{"formula": "β-cobalt", "xc": "DFT (PBE)", "remark": "doubtful", "D(E) averaged from about 0.4 eV below to about 0.4 eV above E_F [states/eV per atom]": 2.297}
{"formula": "Sr2BiNbO6", "sg": "Amm2", "xc": "r2SCAN+rVV10", "reciprocal of the direction-averaged inverse hole effective mass [m₀]": 1.289}
{"formula": "trigonal GST-147", "xc": "SCAN", "remark": "doubtful: it includes the strain energy of another functional's geometry", "ΔH_f [eV/atom]": -0.09, "measured": "formation enthalpy -135.32 kJ/mol (layered tetradymite-like, 298 K, silver-saturated, extrapolated from 455-505 K, EMF of galvanic cells)"}
{"formula": "Sc3BBi", "sg": "Pm-3m", "xc": "PET-OMat-S (machine-learned potential)", "softest optical mode frequency at q = 0 (negative if unstable) [1/cm]": 104.8}
{"formula": "MoW", "sg": "Cmme", "case": "(001) biaxial strain, ε = +0.75%", "xc": "DFT (PBEsol)", "computed band-gap energy [eV]": 0.00}
{"formula": "Al2Ga3Sb5", "sg": "I-4m2", "xc": "WC", "computed minimum direct band gap [eV]": 0.223, "measured": "Al0.4Ga0.6Sb (alloy, F-43m): band gap 1.16 eV (300 K, cast ingot, p-type 8.6e17 to 2.8e18 cm-3, optical)"}
{"formula": "IrLaRbO4", "sg": "I4mm", "xc": "DFT (PBE)", "unit-cell parameter a [Å]": 3.983, "unit-cell edge length c [Å]": 12.82, "density [g/cc]": 7.846, "⟨d_NN⟩ [Å]": 2.153}
{"formula": "Ti2ZrHfO8", "sg": "Cmm2", "case": "uniaxial [100] strain of +1%", "xc": "DFT (r2SCAN)", "computed band-gap energy [eV]": 2.70}
{"formula": "Co6MoW", "sg": "P-6m2", "case": "at a pressure of 10 GPa", "xc": "DFT (PBE)", "volume per atom [Å^3/atom]": 11.1}
{"formula": "2H-copper gallium oxide", "sg": "P6_3/mmc", "case": "(0001) biaxial strain, ε = +0.8%", "xc": "DFT (PBE)", "ΔE vs. the undeformed cell [meV per atom]": 0.991, "average in-plane stress (tensile positive) [GPa]": 2.008}
{"formula": "Si2CGe", "sg": "P3m1", "case": "uniaxial [1-100] strain of +2.25%", "xc": "DFT (PBEsol)", "computed band-gap energy [eV]": 0.00}
{"formula": "Ag4Cr3LiO8", "sg": "R-3m", "xc": "PBE+U", "largest local magnetic moment (spin contribution) [Bohr magnetons]": 2.980}
{"formula": "TiCo", "sg": "Pm-3m", "xc": "DFT (r2SCAN)", "second-order elastic constant C44 [GPa]": 91.71, "largest local magnetic moment (spin contribution) [Bohr magnetons]": 1.392, "VRH Poisson's ratio": 0.267, "polycrystalline longitudinal elastic wave velocity v_l [km/s]": 6.480, "shear sound speed (polycrystalline) [km/s]": 3.656, "Θ_D (elastic) [K]": 510.7, "measured": "C44 68 GPa (rectangular parallelepiped resonance), Debye temperature 400 K (from elastic constants, quoted from Siethoff)"}
{"formula": "NbNaS2", "sg": "P6_3/mmc", "xc": "revPBE", "volume per atom [Å^3/atom]": 18.6, "measured": "volume 17.81 Å³/atom (diffraction)"}
{"formula": "antifluorite lithium telluride", "case": "uniaxial [001] strain of +0.75%", "xc": "PET-MAD-S 1.6 (machine-learned potential)", "remark": "without LO-TO splitting", "highest phonon wavenumber at q = 0 (without LO–TO splitting) [1/cm]": 289}
{"formula": "Ga2TeSe", "sg": "P6_3mc", "xc": "PBE+D3(BJ)", "softest optical mode frequency at q = 0 (negative if unstable) [1/cm]": 17.30}